Within rVV10, C$_{2}$ZnN$_{2}$Se$_{2}$ in No. 14 is found to have a formation energy of 0.21 eV per atom.
Within B3LYP, PtZr$_{2}$S$_{3}$Se$_{3}$ in No. 146 is found to have a computed smallest direct gap of 2.301 eV and a median energy of the optical transitions of 4.516 eV.
BaCuZn2 in Cmcm (+1.5% uniaxial strain along [100], other dimensions held) was studied in PET-OMat-S (machine-learned potential), where its energy relative to the unstrained cell equals 1.042 meV/atom and its uniaxial stress, positive in tension equals 0.963 GPa.
Al6Te2Se3S in P3m1 (+1% biaxial strain in the (0001) plane) was studied in PBEsol+D3, where its electron effective mass equals 0.44 electron masses.
Within revTPSS, Sn2Si4GeC in Pm is found to have a density of states within about 0.2 eV of the Fermi level of 0.117 states/eV per atom.
Within PET-MAD-S 1.6 (machine-learned potential), TiRh$_{6}$Au$_{2}$ in No. 71 is found to have a formation energy of -0.23 eV per atom.
Within SCAN, InB3N3P in Amm2 is found to have a volume of 14.4 Å³ per atom.
TiVO3 in R3c was studied in r²SCAN, where its lattice constant a equals 5.035 Å, its lattice constant c equals 14.04 Å, its density equals 4.745 g/cm³ and its mean distance to the nearest neighbour equals 1.952 Å.
Within r2SCAN+D3(BJ), NbW$_{3}$S$_{4}$Se$_{4}$ in No. 44 is found to have a volume of 19.6 Å³ per atom.
vacancy-ordered double perovskite Cs2TeBr6 in Fm-3m (-0.75% uniaxial strain along [001]) was studied in r²SCAN, where its energy relative to the unstrained cell equals 0.111 meV/atom and its uniaxial stress, positive in tension equals -0.097 GPa.
SiCl$_{3}$ in No. 148 (applied [1$\bar{1}$00]–[11$\bar{2}$0] shear of +2.25%) was studied in HSE06+D3 (remark: doubtful), where its hole mass (harmonic mean over directions) equals 2.438 m_e.
Ag4SiGeS6 in Cm (at 2 GPa) was studied in MS1, where its electron effective mass equals 0.25 electron masses.
La$_{2}$Ir$_{4}$Si$_{4}$ON in No. 123 was studied in WC, where its density of states within about 0.4 eV of the Fermi level equals 0.354 states/eV per atom.
Within GGA-PBEsol, Ca$_{2}$IrBiO$_{6}$ in No. 148 is found to have a lowest optical phonon at the zone centre (negative if imaginary) of 117.2 cm⁻¹.
Within HSE, Mg$_{3}$BN$_{3}$ in No. 123 is found to have a computed smallest direct gap of 1.411 eV.
Within GGA-PBEsol, La$_{2}$AsBi in No. 123 is found to have an elastic constant C33 of 149.9 GPa, an elastic constant C44 of 21.37 GPa, a Poisson's ratio (Hill average) of 0.261, a longitudinal speed of sound in a polycrystal of 3.823 km/s, a transverse speed of sound in a polycrystal of 2.173 km/s and an elastic Debye temperature of 226.7 K.
Au2AgSn in R3m was studied in rev-vdW-DF2, where its density of states within about 0.2 eV of the Fermi level equals 0.308 states/eV per atom.
Within HSE, Pd$_{5}$Au in No. 123 is found to have a bulk modulus of 170 GPa.
YAP (YAlO$_{3}$) (under biaxial strain of +1% in the (001) plane) was studied in GGA-PBEsol, where its volume equals 10.3 Å³ per atom. As measured, unstrained YAlO3 (P63/mmc) has a volume of 12.34 Å³/atom (diffraction).
Within DFT-LDA, V$_{9}$O$_{17}$ in No. 2 (under biaxial strain of +1.5% in the (001) plane) is found to have a spin polarisation near the Fermi level of 68.92 %.
NaAcPb₂S₄ in #69 was studied in BEEF-vdW, where its computed band gap equals 1.11 eV.
Ti$_{2}$TaMoC$_{3}$ in No. 2 (P$\bar{1}$-type order, 80% pairs of dissimilar atoms) was studied in HSE12, where its computed band gap equals 0.00 eV.
Within MACE-MPA-0+D3(BJ) (machine-learned potential), LiHg$_{2}$InS$_{4}$ in No. 31 is found to have a bulk modulus of 47 GPa.
ScPt$_{6}$Bi in No. 123 was studied in BEEF-vdW, where its formation energy equals -0.53 eV per atom.
Within r²SCAN, Co$_{5}$NiIn$_{6}$ in No. 65 is found to have a density of 9.497 g/cm³, a mean distance to the nearest neighbour of 2.692 Å, a lattice constant a of 4.407 Å, a lattice constant b of 13.23 Å, a lattice constant c of 6.251 Å and a mean distance from the In site to its 8 nearest neighbours of 2.702 Å.
Within r²SCAN, TiMoN in No. 109 is found to have a density of states within about 0.2 eV of the Fermi level of 0.692 states/eV per atom.
Zn7Cu in Fmmm (-4.5% biaxial strain in the (010) plane) was studied in r2SCAN+D3(BJ) (remark: doubtful: the k-mesh, or the interpolation on it, may be too coarse), where its density of states within about 0.2 eV of the Fermi level equals 0.253 states/eV per atom.
Ru$_{3}$Ni in No. 123 was studied in rMS-RPBEl (remark: doubtful: it includes the strain energy of another functional's geometry), where its formation energy equals 0.17 eV per atom.
Within WC, HfPo in P63/mmc is found to have a density of states within about 0.2 eV of the Fermi level of 0.558 states/eV per atom, a mean Fermi velocity of 2.404 10⁵ m/s, a shear modulus (Hill average) of 52.17 GPa, a Young's modulus (Hill average) of 130.9 GPa, an elastic constant C11 of 140.3 GPa and an elastic constant C12 of 46.72 GPa.
MgGa$_{2}$Se$_{3}$Te in No. 5 was studied in GGA-PBEsol, where its volume equals 26.6 Å³ per atom.
TaMo3Se6Te2 in Cm (-1% uniaxial strain along [100]) was studied in r²SCAN, where its density of states within about 0.4 eV of the Fermi level equals 0.353 states/eV per atom.
Sr$_{2}$GaP$_{2}$O$_{8}$F$_{2}$ in No. 14 (under biaxial strain of +0.75% in the (001) plane) was studied in GGA-PBEsol, where its lowest optical phonon at the zone centre (negative if imaginary) equals 58.93 cm⁻¹.